Within DFT (r2SCAN), Ru2Pt5Pd5 (Pmma) (m/n superlattice, m = 2, n = 2) is found to have an average volume per atom of 14.9 Å³/atom.
Hf2CuPd (P21/m) (2 + 2 superlattice) was studied in DFT-PBEsol, where its electronic DOS in a window of about ±0.4 eV centered on the Fermi energy equals 0.552 states/eV per atom.
MgSr2H6 (P-3m1) was studied in hybrid DFT (HSE06), where its E_f equals -0.48 eV atom⁻¹.
Within PET-OMAD-S (machine-learned potential), Cu2GeSe3 (Cc) is found to have an average volume per atom of 21.1 Å³/atom. Experiment gives Cu2GeSe3 (Cc) a volume of 21.48 Å³/atom (293 K, diffraction).
Ga2Pt4VZr (P-6m2) (m/n superlattice, m = 1, n = 1) was studied in PET-OMat-S (machine-learned potential), where its E_f equals -0.71 eV atom⁻¹.
Within DFT-PBEsol, Ga3Al3Rh4Ir2 (Pmmm) (m/n superlattice, m = 1, n = 1) is found to have an elastic Debye temperature θ_D of 393.5 K.
GaAlFe6 (P4/mmm) (m/n superlattice, m = 1, n = 1) was studied in DFT-PBEsol, where its D_calc equals 7.889 g/cc, its mean nearest-neighbour distance equals 2.453 angstrom, its a-axis lattice constant equals 4.002 angstrom, its c-axis length equals 5.674 angstrom, its Ga–neighbour distance averaged over the 8 closest atoms equals 2.453 angstrom and its Al–neighbour distance averaged over the 8 closest atoms equals 2.453 angstrom.
VSeS (P-3m1) (m/n superlattice, m = 4, n = 4) was studied in r2SCAN+D3(BJ) (remark: doubtful), where its average volume per atom equals 18.9 Å³/atom.
Al2IrCoBe8 (P-4m2) (m/n superlattice, m = 2, n = 2) was studied in DFT (r2SCAN), where its average volume per atom equals 9.1 Å³/atom.
Within optPBE-vdW, GaAlOs8 (P4/m) (m/n superlattice, m = 1, n = 1) is found to have an electronic DOS in a window of about ±0.4 eV centered on the Fermi energy of 1.010 states/eV per atom.
PTeS2 (P1) was studied in MVS, where its calculated energy gap equals 1.65 eV.
Within M06, SbNbO4 (Cmc21) is found to have a calculated energy gap of 4.00 eV. As measured, SbNbO4 (Pna21) has a band gap of 3.1 eV (powder).